Computed values

GGA-PBEsol run on Bi2Tl2Te3Se (Cm) finished: modulus of rigidity (Hill average) = 20.77 GPa, VRH Young's modulus = 52.29 GPa, maximum zone-centre phonon frequency ω_max of the modelled cell = 121.2 cm^-1, ΔE_mix vs. R-3m TlBiSe2 and R-3m TlBiTe2 = 4.766 meV per atom, ν_VRH = 0.259, polycrystalline longitudinal sound velocity = 2.783 km/s
MACE-MPA-0 (machine-learned potential) run on NbVHfN3 (I4mm) (remark: not the ground state) finished: modulus of rigidity (Hill average) = 106.0 GPa, VRH Young's modulus = 283.4 GPa, stiffness matrix element C11 = 465.3 GPa, stiffness matrix element C12 = 250.3 GPa, stiffness matrix element C13 = 180.1 GPa, stiffness matrix element C33 = 465.8 GPa
PET-OMAD-S (machine-learned potential) run on Al8Os3Ru (Immm) finished: modulus of rigidity (Hill average) = 115.3 GPa, VRH Young's modulus = 285.2 GPa, maximum zone-centre phonon frequency ω_max of the modelled cell = 442.8 cm^-1, ΔE_mix vs. I4/mmm OsAl2 and I4/mmm RuAl2 = 0.366 meV per atom, ν_VRH = 0.237, polycrystalline longitudinal sound velocity = 6.120 km/s
MACE-MPA-0 (machine-learned potential) run on TiAgAl (I4mm) finished: modulus of rigidity (Hill average) = 53.74 GPa, VRH Young's modulus = 139.6 GPa, stiffness matrix element C11 = 186.1 GPa, stiffness matrix element C12 = 69.85 GPa, stiffness matrix element C13 = 97.49 GPa, stiffness matrix element C33 = 140.6 GPa
PET-OMAD-S (machine-learned potential) run on Ga2PSb (P-4m2) finished: modulus of rigidity (Hill average) = 34.15 GPa, VRH Young's modulus = 86.35 GPa, stiffness matrix element C11 = 115.7 GPa, stiffness matrix element C12 = 21.92 GPa, stiffness matrix element C13 = 45.75 GPa, stiffness matrix element C33 = 91.66 GPa
GGA-PBEsol run on zincblende BN, (001) in-plane biaxial strain of -1.5% finished: modulus of rigidity (Hill average) = 403.9 GPa, VRH Young's modulus = 917.3 GPa, E_strained − E_unstrained = 7.676 meV per atom, average in-plane stress (σxx + σyy)/2 (tensile > 0) = -14.11 GPa, ν_VRH = 0.136 [lab value: unstrained BN (cubic, F-43m): shear modulus 405 GPa (polycrystal, 298 K), Young's modulus 860 GPa, Poisson's ratio 0.15]
GGA-PBEsol run on Si3C5 (P-43m) finished: modulus of rigidity (Hill average) = 219.0 GPa, VRH Young's modulus = 508.3 GPa, maximum zone-centre phonon frequency ω_max of the modelled cell = 888.9 cm^-1, mixing enthalpy (reference states: Si and C, both in space group Fd-3m) = 152.0 meV per atom, ν_VRH = 0.161, empirically predicted hardness HV = 33.07 GPa
GGA-PBEsol run on macedonite (TiPbO3), (001) in-plane biaxial strain of +0.8% finished: modulus of rigidity (Hill average) = 48.20 GPa, VRH Young's modulus = 121.4 GPa, stiffness matrix element C11 = 243.1 GPa, stiffness matrix element C12 = 100.6 GPa, stiffness matrix element C13 = 72.40 GPa [lab value: unstrained TiPbO3 (P4mm): Young's modulus 81 GPa (298 K), C13 77 GPa (single crystal, Brillouin scattering); unstrained TiPbO3 (tetragonal, P4mm): C11 237 GPa, C12 90 GPa]
GGA-PBEsol run on rocksalt CaTe (Fm-3m) finished: modulus of rigidity (Hill average) = 25.62 GPa, VRH Young's modulus = 63.52 GPa, stiffness matrix element C11 = 94.56 GPa, stiffness matrix element C12 = 13.74 GPa, stiffness matrix element C44 = 18.72 GPa
GGA-PBEsol run on Ni2LuYSb2 (P-4m2) finished: modulus of rigidity (Hill average) = 64.73 GPa, VRH Young's modulus = 161.0 GPa, maximum zone-centre phonon frequency ω_max of the modelled cell = 217.2 cm^-1, ΔE_mix vs. F-43m LuNiSb and F-43m YNiSb = 2.166 meV per atom, ν_VRH = 0.244, polycrystalline longitudinal sound velocity = 4.716 km/s
PET-MAD-S 1.6 (machine-learned potential) run on AlWCN (P3m1) finished: modulus of rigidity (Hill average) = 90.40 GPa, VRH Young's modulus = 239.8 GPa, stiffness matrix element C11 = 371.1 GPa, stiffness matrix element C12 = 160.2 GPa, stiffness matrix element C13 = 124.9 GPa, stiffness matrix element C33 = 519.5 GPa
PET-OMAD-S (machine-learned potential) run on AlB2-type ScB2 (P6/mmm) finished: modulus of rigidity (Hill average) = 181.2 GPa, VRH Young's modulus = 405.7 GPa, stiffness matrix element C11 = 472.1 GPa, stiffness matrix element C12 = 53.68 GPa, stiffness matrix element C13 = 60.22 GPa, stiffness matrix element C33 = 328.7 GPa [lab value: Young's modulus 480 GPa (experiment quoted from Levchenko et al.)]